First-principles data

formula, symmetry, case, theory, remark, result, lab value
HfTi4Se10, P-3m1, "-3.6% biaxial strain in the (0001) plane, other dimensions held", PBE+D3(BJ), -, average nearest-neighbor distance ⟨dNN⟩ 2.540 Å; d_min(Se–first shell) 2.522 Å; maximum first-shell Se–neighbour separation r_max 2.613 Å, -
zinc-blende GaN, F-43m, -, WC, doubtful: it includes the strain energy of another functional's geometry, total energy per atom referenced to the wurtzite (B4) structure 5.62 meV/atom, -
Heusler Pd2MnSb, Fm-3m, "ε_[001] = +0.8%, uniaxial", r²SCAN+rVV10, -, mean density of states in a window of roughly ±0.2 eV centred on EF 0.333 states/eV per atom; Fermi-surface average of vF 6.594 10⁵ m/s; spin polarisation near the Fermi level -6.19 %; largest on-site spin moment 4.181 Bohr magnetons, "unstrained Pd2MnSb (Fm-3m): ordered moment 4.4 μB (for Mn, magnetic and neutron diffraction study)"
NiPdGe2, Pmn2_1, "ε_[001] = +1.5%, uniaxial", MACE-MPA-0 (machine-learned potential), -, volume per atom 15 Å³/atom, -
ordered Mg0.75Zn0.25S, C2/m, (010) in-plane biaxial strain of +2.4%, WC, -, theoretical E_gap 1.4 eV, -
ordered Sn0.25Ge0.25Si0.5O2, P2/m, "ε_[010] = +3%, uniaxial", SevenNet-0 (machine-learned potential), -, E_strained − E_unstrained 9.305 meV/atom; axial stress under uniaxial loading (tensile positive) 10.05 GPa, -
ordered CuIn0.5Al0.5O2, C2/m, "ε_[010] = +1.6%, uniaxial", GGA-PBEsol, -, theoretical lowest direct bandgap 1.226 eV, -
Al3NPAs, P3m1, -1.2% uniaxial strain along [0001], GGA-PBEsol, "doubtful: the k-mesh, or the interpolation on it, may be too coarse", average nearest-neighbor distance ⟨dNN⟩ 2.143 Å; d_min(P–first shell) 2.290 Å; maximum first-shell P–neighbour separation r_max 2.334 Å, -
Ir7Pt, Cmmm, +2.4% biaxial strain in the (010) plane, vdW-DF-C09, -, mean density of states in a window of roughly ±0.2 eV centred on EF 1.086 states/eV per atom; E_strained − E_unstrained 27.60 meV/atom; average in-plane stress (σxx + σyy)/2 (tensile > 0) 11.88 GPa, -
Bi2O3, Fd-3m, -, r²SCAN+D3(BJ), -, theoretical lowest direct bandgap 3.038 eV, "Bi2O3 (β, tetragonal, P-421c): band gap 2.58 eV"
ScSbSeTe2, -, "sheet, +2% biaxial strain in its plane", r2SCAN meta-GGA, doubtful, CBM depth below vacuum 4.3 eV, -
CdSnS2, P4mm, -, rev-vdW-DF2, -, calculated density 5.017 g cm⁻³; average nearest-neighbor distance ⟨dNN⟩ 2.644 Å; lattice parameter a 5.032 Å; unit-cell parameter c 3.859 Å; average distance from the Cd site to its 4 nearest neighbors 2.585 Å, -
marcasite-type RuSb2, -, -, DFT-LDA, -, Voigt–Reuss–Hill shear modulus 88.48 GPa; isotropic Young's modulus in the Voigt–Reuss–Hill (VRH) scheme 218.4 GPa; Poisson's ratio (Voigt–Reuss–Hill average) 0.234; polycrystalline longitudinal sound velocity 5.307 km/s; transverse acoustic velocity vT in polycrystalline form 3.127 km/s; θD from the mean sound velocity 373.5 K, "Debye temperature 359 K (single crystal, calorimetric, specific heat)"
NbLiO3, R3m, -, GGA-PBE, without LO-TO splitting, top zone-centre optical mode 693 cm-1, "NbLiO3 (R-3): highest zone-centre phonon 738 cm⁻¹ (powder, Raman scattering)"
ordered In0.75Ga0.25P, Amm2, (001) in-plane biaxial strain of +1.5%, PET-MAD-S 1.6 (machine-learned potential), -, E_strained − E_unstrained 3.026 meV/atom; average in-plane stress (σxx + σyy)/2 (tensile > 0) 1.315 GPa, -
ZnHg2Te3, Imm2, -, GGA-PBE, -, volume per atom 34 Å³/atom, -
ordered Ge0.5Sn0.5O2, Cmmm, -, GGA-PBEsol, -, volume per atom 11 Å³/atom, -
InGa2AlP4, Pm, -, GGA-PBE, -, d_min(Al–first shell) 2.361 Å; maximum first-shell Al–neighbour separation r_max 2.431 Å, -
ordered TiGe0.5Si1.5, P2/c, (001) in-plane biaxial strain of +1%, GGA-PBEsol, -, mean density of states in a window of roughly ±0.4 eV centred on EF 0.355 states/eV per atom; E_strained − E_unstrained 2.856 meV/atom; average in-plane stress (σxx + σyy)/2 (tensile > 0) 3.184 GPa, -
CuMgClBr3, -, sheet, WC, doubtful: it includes the strain energy of another functional's geometry, formation enthalpy -1.1 eV/atom, -
CdZnSi2O6, R3, -, MACE-MPA-0 (machine-learned potential), -, formation enthalpy -2.2 eV/atom, -
Cd5HgSe5Te, Cm, -, GGA-PBEsol, -, volume per atom 29 Å³/atom, -
Al4Ni3Co, R3, -, GGA-PBEsol, -, calculated density 5.963 g cm⁻³; average nearest-neighbor distance ⟨dNN⟩ 2.384 Å; lattice parameter a 6.466 Å; unit-cell parameter c 7.911 Å; average distance from the Al site to its 13 nearest neighbors 2.624 Å, -
ordered Cs0.5Rb0.5H, P4/mmm, -, GGA-PBEsol, -, lattice parameter a 3.623 Å; unit-cell parameter c 7.259 Å; calculated density 3.842 g cm⁻³; average nearest-neighbor distance ⟨dNN⟩ 3.121 Å, -
CSi9, I-4m2, -, GGA-PBE, -, elastic stiffness coefficient c44 79.67 GPa, -
hcp Y, -, -, BLYP, without LO-TO splitting, top zone-centre optical mode 136 cm-1, -
ZrWS4, -, "sheet, in the WMoS4 lattice", GGA-PBE, -, average nearest-neighbor distance ⟨dNN⟩ 2.430 Å; thickness between the outermost atoms 3.383 Å; average distance from the Zr site to its 6 nearest neighbors 2.509 Å, -
FeBi2LaO6, R3, under 5 GPa, GGA-PBEsol, -, total magnetic moment per atom 0.5 μ_B/atom, -
ordered Mg0.5Zn0.5Se, P-4m2, (100) in-plane biaxial strain of -0.5%, GGA-PBE, -, volume per atom 25 Å³/atom, -
Al5Rh, R-3c, -, BLYP, -, mean density of states in a window of roughly ±0.4 eV centred on EF 0.437 states/eV per atom, -
InMnTl4F9, Pmc2_1, -, PBE+U, -, formation enthalpy -2.4 eV/atom, -
FeMn2Te3, R-3c, -, GGA-PBEsol, -, total magnetic moment per atom 1.3 μ_B/atom, -